DFT results

Q: What does hybrid DFT (HSE06) give for AlSbSe4 (space group I222)?
A: The theoretical lowest direct bandgap is 2.17 eV.

Q: What does DFT (r2SCAN) give for NaSrCaSiO4F (110) (space group Fmmm)?
A: The γ_surf is 0.89 J/m2.

Q: What does r2SCAN+rVV10 give for AlSi7C7N (space group Pmn2_1)?
A: The atomic volume is 10.3 Å^3/atom.

Q: What does DFT (r2SCAN) give for PbY2O5 (201) (space group Pnma)?
A: The γ_surf is 0.83 J/m2.

Q: What does the study of doping limits (r2SCAN+rVV10, against HSE06's band edges) give for zinc-blende InSb (space group F-43m)?
A: The p-type doping limit above the VBM is -0.76 eV and the n-type dopability limit below the conduction-band minimum (CBM) is -0.76 eV.

Q: What does DFT (r2SCAN) give for Li3Zn4NbS8 (space group P2)?
A: The magnetic moment per atom is 0.00 μ_B/atom.

Task: estimate the DFT (r2SCAN) result for Ni5Ir2Zn (100) (space group P4/mmm).
Answer: γ_surf 2.21 J/m2

Q: What does DFT (r2SCAN) give for the (010) surface of KNb2O5 (space group Cmcm)?
A: The γ_surf is 0.22 J/m2.

Q: What does r2SCAN+rVV10 give for RbLuO2 (space group P6_3/mmc)?
A: The atomic volume is 16.1 Å^3/atom.
In experiments on RbLuO2 (R-3m), the volume is 15.98 Å³/atom (diffraction).

Task: estimate the r2SCAN+rVV10 result for LaPdSb (space group P6_3/mmc).
Answer: atomic volume 25.2 Å^3/atom

Task: estimate the vdW-DF-cx result for SnSeS (space group R3m).
Answer: interlayer slip barrier per unit area 2.52 meV Å⁻² and energy barrier for interlayer sliding at the more resistant gap if two exist 2.52 meV Å⁻²

Task: estimate the DFT (r2SCAN) result for pyrochlore Cd2Ta2O7 (111).
Answer: γ_surf 1.38 J/m2